Simulation summary

YZn2 [P-62m] / HSE06 (remark: without LO-TO splitting) / highest zone-center phonon 182 cm-1
MoPt2 [Immm], [100] axis strained uniaxially by -1.5% / HSE06 (remark: without LO-TO splitting) / highest zone-center phonon 187 cm-1
BeCu2Se4Si [I-42m] / r2SCAN (remark: without LO-TO splitting) / highest zone-center phonon 506 cm-1
CNb2P2 [C2/m] / rVV10 (remark: without LO-TO splitting) / highest zone-center phonon 594 cm-1
Fe2SiV [Fm-3m], at p = 7.5 GPa / PET-OMat-S (machine-learned potential) (remark: without LO-TO splitting) / highest zone-center phonon 356 cm-1
Cd2HfO4 [C2/m], biaxial ε_∥ = +1.5%, (001) plane / HSE06 (remark: without LO-TO splitting) / highest zone-center phonon 692 cm-1
Ag4Si [I-42m] / r2SCAN (remark: without LO-TO splitting) / highest zone-center phonon 332 cm-1
GeMn2Se4 [Cmmm], keeping the Mn2SnSe4 lattice / PBEsol (remark: without LO-TO splitting) / highest zone-center phonon 230 cm-1
iron metagermanate [Pmma] / r²SCAN+rVV10 (remark: without LO-TO splitting) / highest zone-center phonon 796 cm-1
CoHf4Ru [I422] / HSE03 (remark: without LO-TO splitting) / highest zone-center phonon 247 cm-1
BaLaNO [R3m] / r2SCAN (remark: without LO-TO splitting) / highest zone-center phonon 451 cm-1
calcium zirconate [R3c] / rigid-ion Morse (force field) (remark: without LO-TO splitting) / highest zone-center phonon 906 cm-1
As3BiCd2Pb2 [C2], keeping the Cd2Sn2BiAs3 lattice / r2SCAN (remark: without LO-TO splitting) / highest zone-center phonon 209 cm-1
WAu4 [R-3m] / EAM (force field) (remark: without LO-TO splitting) / highest zone-center phonon 135 cm-1
ZnCd2S2Se [P1] / r2SCAN (remark: without LO-TO splitting) / highest zone-center phonon 311 cm-1
Mg2S5SeZn4 [P3m1] / r2SCAN (remark: without LO-TO splitting) / highest zone-center phonon 413 cm-1
Rb2NaInBr4 [P2/m] / HSE06 (remark: without LO-TO splitting) / highest zone-center phonon 118 cm-1
Cr2Rh9V [P-3m1] / PET-OMat-S (machine-learned potential) (remark: without LO-TO splitting) / highest zone-center phonon 257 cm-1
Cs2F6LiRb3 [C2] / PET-MAD-S 1.6 (machine-learned potential) (remark: without LO-TO splitting) / highest zone-center phonon 409 cm-1
HfS2Se2W [R3m] / rVV10 (remark: without LO-TO splitting) / highest zone-center phonon 370 cm-1
Cl2FLu [C2/c], at p = 12 GPa / PBEsol (remark: without LO-TO splitting) / highest zone-center phonon 561 cm-1
MoNb3S8 [R3m], under biaxial strain of +3% in the (0001) plane, other dimensions fixed / r²SCAN+D3(BJ) (remark: without LO-TO splitting) / highest zone-center phonon 389 cm-1
beta-mercury sulfide, uniaxial ε_[001] = +1%, ε_⊥ = 0 / Stillinger-Weber (force field) (remark: without LO-TO splitting) / highest zone-center phonon 346 cm-1 [observed: HgS (F-43m): highest zone-centre phonon 177 cm⁻¹ (film, optical spectra)]
hexagonal gallium nitride, [11-20], [1-100] shear strain component = +4.5% / r2SCAN (remark: without LO-TO splitting) / highest zone-center phonon 696 cm-1 [observed: unstrained GaN (P63mc): highest zone-centre phonon 692 cm⁻¹ (300 K, inelastic x-ray scattering)]